crystal & symmetry & case & theory & result & expt. \\
\hline
PbZrS3 & Pm-3m & - & PBEsol & Voigt–Reuss–Hill shear modulus 29.46 GPa; E_Hill 78.90 GPa; single-crystal elastic constant C11 155.6 GPa; single-crystal elastic constant C12 44.67 GPa; single-crystal elastic constant C44 18.74 GPa & - \\
K2CaTiSe4 & P1 & - & PET-OMat-S (machine-learned potential) & Voigt–Reuss–Hill shear modulus 17.32 GPa; E_Hill 43.29 GPa; frequency of the highest optical mode at Γ in the computed cell 318.9 cm⁻¹; relative energy vs. P2/m ordering -21.35 meV/atom; Poisson's ratio (Hill) 0.250; polycrystalline longitudinal sound velocity 3.806 km/s & - \\
PbTe & Pm-3m & at 3 GPa & HSE06 & mean atomic volume 29.5 A^3/atom & PbTe (Fm-3m) at ambient pressure: volume = 33.61 Å³/atom (298 K, diffraction) \\
Sr2Ca2Sb2Te & I4/mmm & - & TPSSh & theoretical lowest direct bandgap 1.054 eV & - \\
Ti5Mo3C2N2 & C2 & - & optPBE-vdW & mean atomic volume 12.9 A^3/atom & - \\
MnGaGe & P4/nmm & +1.2% biaxial strain in the (001) plane & rSCAN & theoretical electronic band gap 0.00 eV & - \\
KPrS2 & R-3m & - & r²SCAN & electronic density of states near the Fermi level (within about 0.2 eV) 1.494 states/eV per atom; average band velocity magnitude at E_F 0.518 10⁵ m/s; spin polarization around the Fermi energy 100 %; maximum local spin moment 2.026 μ_B & - \\
CaPdSb & P63/mmc & - & HSE06 & ΔE_f -0.99 eV per atom & - \\
Hf3NbCN2 & Imm2 & ε_[001] = -1%, uniaxial & PBEsol & electronic density of states near the Fermi level (within about 0.2 eV) 0.448 states/eV per atom; E_strain 1.793 meV/atom; uniaxial normal stress (compression negative) -4.242 GPa & - \\
Ta2TiSiC4 & P3m1 & biaxial ε_∥ = +2%, (10-10) plane & MACE-MPA-0 (machine-learned potential) & E_strain 7.794 meV/atom; mean in-plane stress (negative in compression) 4.769 GPa & - \\
Sn2S3Se & C2/m & (001)-plane biaxial strain: +2%, cell clamped out of plane & HSE06+D3(BJ) & theoretical electronic band gap 1.59 eV & - \\
CdSnO3 & R-3c & -1% biaxial strain in the (0001) plane & r²SCAN & strong-absorption onset (α = 10 μm⁻¹) 3.477 eV; reflectance at 589 nm 14.23 %; real part of the complex refractive index at 589 nm 2.211; extinction coefficient at 589 nm 0.013; real part of the complex refractive index at 193 nm 2.342; extinction coefficient at 193 nm 0.671 & - \\